As measured, SnS2 (P-3m1) has a band gap of 2.1 eV (n-type).
Task: estimate the HSE06@PBE result for SnS2 (I4/m) (+1.5% uniaxial strain along [001]).
Answer: computed E_gap 1.02 eV

Q: What does DFT-PBE give for InGa3N3As (P3m1)?
A: The computed E_gap is 0.00 eV.

Q: What does HSE06@PBE give for MgBrI (P3m1) (+1.6% uniaxial strain along [11-20])?
A: The computed E_gap is 4.14 eV.

Experimentally, unstrained In2Ge2O7 (C2/m) has a band gap of 4.43 eV.
Q: What does DFT-r2SCAN give for thortveitite-type In2Ge2O7 (C2/m) (+2.4% axial strain in the [001] direction)?
A: The computed E_gap is 2.69 eV.

Q: What does DFT-HSE06 give for hexagonal GaHgS2 (P-6m2)?
A: The computed E_gap is 0.48 eV.

Q: What does DFT-PBE give for pyrite-type HAlO2 (+0.8% axial strain in the [001] direction)?
A: The computed E_gap is 5.53 eV.

Task: estimate the DFT-PBEsol result for CaBGeN (P4/nmm).
Answer: computed E_gap 0.00 eV

Q: What does HSEsol give for orthorhombic MnVRbO6 (Imma)?
A: The computed E_gap is 0.00 eV.

Task: estimate the DFT-PBEsol result for monoclinic MoTiHf2C4 (C2/m) (-0.5% axial strain in the [010] direction).
Answer: computed E_gap 0.00 eV

Task: estimate the DFT-HSE06 result for a sheet of SnSSe.
Answer: computed E_gap 1.67 eV

Task: estimate the DFT (LDA) result for monoclinic In2GaBN4 (Cm) (at a pressure of 2 GPa).
Answer: computed E_gap 0.42 eV

Task: estimate the WC result for trigonal Hg4SSe3 (P3m1).
Answer: computed E_gap 0.00 eV

In experiments on Al0.5Ga1.5O3 (alloy, monoclinic beta, C2/m), the band gap is 5.15 eV (film, XPS energy loss onset).
Q: What does PBE+D3 give for monoclinic AlGa3O6 (Cm) (uniaxial ε_[001] = +1.5%, ε_⊥ = 0)?
A: The computed E_gap is 2.22 eV.

Task: estimate the PBE0@PBE result for In3Se2S (Cm).
Answer: computed E_gap 1.59 eV

Q: What does DFT-PBE give for trigonal Al2CuLi (P-3m1)?
A: The computed E_gap is 0.00 eV.

Q: What does PW91 give for monoclinic GeSi2O6 (C2) (-0.8% axial strain in the [001] direction)?
A: The computed E_gap is 4.30 eV.

Task: estimate the HSE06@PBE result for trigonal GeSi5 (P3m1) (+1% equibiaxial strain in (0001)).
Answer: computed E_gap 0.91 eV

In experiments on ZrS2 (1T, P-3m1), the band gap is 1.68 eV.
Q: What does DFT-r2SCAN give for tetragonal ZrS2 (P42/nmc)?
A: The computed E_gap is 1.08 eV.

Task: estimate the DFT-PBEsol result for AlIn2GaAs4 (P-42m) (+1.6% uniaxial strain along [001]).
Answer: computed E_gap 0.17 eV

Task: estimate the DFT-PBE result for monoclinic RuPtGeSi (P21) (fixed PtNiGeSi cell).
Answer: computed E_gap 0.00 eV

When unstrained AlAgO2 (β, cristobalite type) is measured, the band gap is 2.95 eV.
Q: What does PBE0@PBE give for 2H-AlAgO2 (+4.5% equibiaxial strain in (0001))?
A: The computed E_gap is 3.59 eV.

Q: What does DFT (LDA) give for orthorhombic CuAgCo (Imm2) (at a pressure of 6 GPa)?
A: The computed E_gap is 0.00 eV.

Task: estimate the DFT-PBEsol result for Na2Au2TeSe (P4mm) (at 1.5 GPa).
Answer: computed E_gap 0.00 eV

Task: estimate the r2SCAN+rVV10 result for Ti3SiSe8 (C2/m) (-2.4% biaxial strain in the (100) plane).
Answer: computed E_gap 0.00 eV